First-principles data

Fe5Pt4Ni (space group Pmmm), +2.4% biaxial strain in the (001) plane; DFT-r2SCAN; density of states within about 0.2 eV of the Fermi level: 0.630 states/eV per atom; spin polarisation near the Fermi level: -56.62 %; largest spin moment on one atom: 3.317 μB; energy relative to the unstrained cell: 17.70 meV/atom; mean in-plane stress, positive in tension: 8.443 GPa
In₂Te (space group #194); DFT (LDA); density of states within about 0.2 eV of the Fermi level: 0.349 states/eV per atom
alpha-As, pressure: 2 GPa; HSE06+D3(BJ); density of states within about 0.2 eV of the Fermi level: 0.037 states/eV per atom
NiPt₂Fe (space group #47); PBEsol+SOC; density of states within about 0.2 eV of the Fermi level: 1.163 states/eV per atom; largest spin moment on one atom: 2.900 μB; largest orbital moment on one atom, in size: 0.069 μB
PdIn5 (space group P4/mmm), +0.75% uniaxial strain along [110]; DFT-r2SCAN; density of states within about 0.2 eV of the Fermi level: 0.362 states/eV per atom; energy relative to the unstrained cell: 0.232 meV/atom; uniaxial stress, positive in tension: 0.346 GPa
Al₄Cu₂Ag (space group #166); r²SCAN+SOC; density of states within about 0.2 eV of the Fermi level: 0.332 states/eV per atom
ZnMn₂C (space group #166); DFT-PBEsol; density of states within about 0.2 eV of the Fermi level: 0.613 states/eV per atom; mean Fermi velocity: 2.363 10⁵ m/s; spin polarisation near the Fermi level: 8.98 %; largest spin moment on one atom: 1.943 μB
AlZn₃Pd₄ (space group #139); N12; density of states within about 0.2 eV of the Fermi level: 0.350 states/eV per atom
TaNbCN (space group R-3m), +3.6% uniaxial strain along [0001]; DFT-r2SCAN; density of states within about 0.2 eV of the Fermi level: 0.266 states/eV per atom; energy relative to the unstrained cell: 17.64 meV/atom; uniaxial stress, positive in tension: 14.39 GPa
Al2W3Ni (space group C2), at 8 GPa; DFT-PBEsol; density of states within about 0.2 eV of the Fermi level: 0.735 states/eV per atom
Sc₃ZrN₄ (space group #221); LAK; density of states within about 0.2 eV of the Fermi level: 0.138 states/eV per atom
Zn₃Pd₂Y (space group #191); r²SCAN+D3(BJ); density of states within about 0.2 eV of the Fermi level: 0.511 states/eV per atom
Cd₅NiTi₂ (space group #139); r²SCAN+rVV10; density of states within about 0.2 eV of the Fermi level: 0.727 states/eV per atom
hcp Ni (space group P63/mmc), +1.5% shear strain between [0001] and [1-100]; rev-vdW-DF2; density of states within about 0.2 eV of the Fermi level: 2.050 states/eV per atom; mean Fermi velocity: 2.054 10⁵ m/s; spin polarisation near the Fermi level: -83.30 %; largest spin moment on one atom: 0.619 μB; energy relative to the unstrained cell: 0.445 meV/atom; shear stress: 0.873 GPa; vs measured: unstrained Ni (Fm-3m): ordered moment = 0.62 μB (for Ni, neutron scattering)
Al₃Ir₇ (space group #12); MS-B86bl; density of states within about 0.2 eV of the Fermi level: 0.522 states/eV per atom
Ni4Cu3 (space group I4/mmm); MS-B86bl; density of states within about 0.2 eV of the Fermi level: 0.786 states/eV per atom; spin polarisation near the Fermi level: -54.61 %; largest spin moment on one atom: 0.536 μB